Calculated properties

According to HSE06, TaTiCN [Imm2] has a theoretical energy band gap of 0.00 eV.
According to r2SCAN, CuPdZnGa [F-43m] has a formation energy of -0.34 eV/atom.
According to vdW-DF-cx, TiSi5C6 [P3m1] has a harmonic average of the effective mass of holes over crystal directions of 0.786 m_0.
At the LDA level, CrPb2 [P6422] shows a spin polarization near the Fermi level of -0.29 % and a maximum local spin moment of 4.240 μB.
At the PBEsol level, Mg2CdHg4S7 [R3m] (+1.5% biaxial strain in the (0001) plane, other dimensions held) shows a lowest ω_opt(Γ) (< 0 if imaginary) of 17.65 cm⁻¹.
At the PBEsol level, LaNi4Zn2 [I4/mmm] shows a bulk resistivity at room temperature of 26.0 μΩ cm.
According to PBEsol, PtAgCu2 [P2/m] has a lowest ω_opt(Γ) (< 0 if imaginary) of 59.78 cm⁻¹, an e-ph coupling constant of 0.133 and an electron mean free path at 300 K of 28.92 nm.
As measured, HfGe (Pnma) has a band gap of 0 eV (metallic, no gap). At the r²SCAN-L level, HfGe [P63/mmc] (started as NiAs type) shows a theoretical energy band gap of 0.00 eV.